Ba₆Al₄(B₆O₁₃)(B₆O₁₄)(BO₃)₂ in P-1, #2 by MS2 → volume 13 Å³ per atom [experimental value: volume 12.44 Å³/atom (290 K, diffraction)]
3C-SiC in F-43m by revPBE+D3 → shear modulus of a randomly oriented polycrystal 192 GPa, Young's modulus of a randomly oriented polycrystal 449 GPa, ν (polycrystalline) 0.168, single-crystal elastic constant C11 396 GPa, single-crystal elastic constant C12 140 GPa, single-crystal elastic constant C13 140 GPa [experimental value: shear modulus 192 GPa (zinc blende (3C, beta), quoted earlier experiment), Young's modulus 480 GPa (β, single crystal, whisker), Poisson's ratio 0.14 (3C (β)), C11 390 GPa (cubic), C12 142 GPa (zinc blende (3C, beta), quoted earlier experiment)]
A15 V₃Sn by DFT-PBE → ΔEf -0.1 eV per atom [experimental value: formation enthalpy -66.9 kJ/mol (cubic, 298 K)]
olivine cadmium orthogermanate by optB86b-vdW → calculated smallest direct gap 1.13 eV
Pb4FeSb6S14 in P21/c by rVV10 → volume 25 Å³ per atom [experimental value: volume 24.14 Å³/atom (diffraction)]
geikielite (magnesium titanium trioxide) in R-3, #148 by rVV10 → single-crystal elastic constant C33 258 GPa, single-crystal elastic constant C44 75.8 GPa, single-crystal elastic constant C66 91.5 GPa
Ti₂InC MAX phase by hybrid DFT (HSE06) → bulk modulus B 144 GPa [experimental value: bulk modulus 148 GPa (211 MAX phase, hexagonal, powder, 300 K, high-pressure synchrotron XRD in DAC)]
monazite cerium orthophosphate by B3LYP → shear modulus of a randomly oriented polycrystal 51.2 GPa, Young's modulus of a randomly oriented polycrystal 133 GPa, ν (polycrystalline) 0.297, single-crystal elastic constant C11 232 GPa, single-crystal elastic constant C12 71.3 GPa, single-crystal elastic constant C13 71.6 GPa [experimental value: shear modulus 58 GPa (polycrystal), Young's modulus 150 GPa (polycrystal)]
Cs2SnI6 in Fm-3m by DFT (r2SCAN) → unit cell dimension a 11.840 Å [experimental value: a = 11.628 Å (cubic, powder, 298 K, XRD Rietveld refinement)]
scheelite-type BaMoO4 in I41/a by DFT (r2SCAN) → bulk modulus B 63 GPa [experimental value: bulk modulus 56 GPa (scheelite, high-pressure synchrotron powder X-ray diffraction)]
chalcopyrite ZnGeP2 in I-42d by PBE0 → optical permittivity ε_opt 9.43 [experimental value: electronic permittivity 10.07 (chalcopyrite)]
skutterudite rhodium triarsenide by LAK → ΔEf -0.4 eV per atom
CdI2-type VCl2 in P-3m1 by DFT (r2SCAN) → volume 22 Å³ per atom
cubic cadmium difluoride by DFT-PBE → shear modulus of a randomly oriented polycrystal 26.5 GPa, Young's modulus of a randomly oriented polycrystal 72.5 GPa, ν (polycrystalline) 0.371, single-crystal elastic constant C11 164 GPa, single-crystal elastic constant C12 58.4 GPa, single-crystal elastic constant C13 58.4 GPa [experimental value: shear modulus 33 GPa, Poisson's ratio 0.358 (fluorite, 295 K, Hill average of single-crystal constants, ultrasonic pulse), C11 184 GPa (fluorite, single crystal, 295 K), C12 67 GPa (cubic)]
Ag₂Nb(S₂)(P₂S₆) in Pnma, #62 by DFT-PBE → unit cell dimension a 12.518 Å, length of lattice vector b 26.868 Å, c-axis lattice parameter 6.895 Å [experimental value: a = 12.219, b = 26.372, c = 6.752 Å (diffraction, on the paper's own axes)]
monoclinic zinc tungsten oxide by HSE06+D3 (remark: the highest polar mode's) → zone-center transverse-optic mode frequency ωTO 897 cm⁻¹
caesium iodate in R3m, #160 by MS2 → calculated band gap 3.4 eV [experimental value: band gap 4.2 eV (powder)]
Heusler Mn₂VAl by PBE0 → unit cell dimension a 6.228 Å [experimental value: a = 5.897 Å]
thallium gallium ditelluride in I4/mcm, #140 by DFT-PBE → volume 32 Å³ per atom [experimental value: volume 30.48 Å³/atom (diffraction)]
orthorhombic samarium monoaluminate by MS2 → single-crystal elastic constant C33 405 GPa, single-crystal elastic constant C44 146 GPa, single-crystal elastic constant C66 146 GPa
CuSO₄·5H₂O in P-1, #2 by SCAN → volume 8 Å³ per atom [experimental value: volume 8.54 Å³/atom (100 K, diffraction)]
beryllium hexaaluminate in P2₁/c, #14 by r2SCANh → unit cell dimension a 8.899 Å, length of lattice vector b 13.781 Å, c-axis lattice parameter 9.526 Å, interaxial angle β 90.03 °
γ-InSe in R3m by r2SCAN0 → calculated band gap 2.1 eV [experimental value: band gap 1.32 eV (rhombohedral, indirect)]
B2 TmZn by vdW-DF3-opt2 → single-crystal elastic constant C33 98.5 GPa, single-crystal elastic constant C44 48.3 GPa, single-crystal elastic constant C66 48.3 GPa [experimental value: C44 52.2 GPa (300 K)]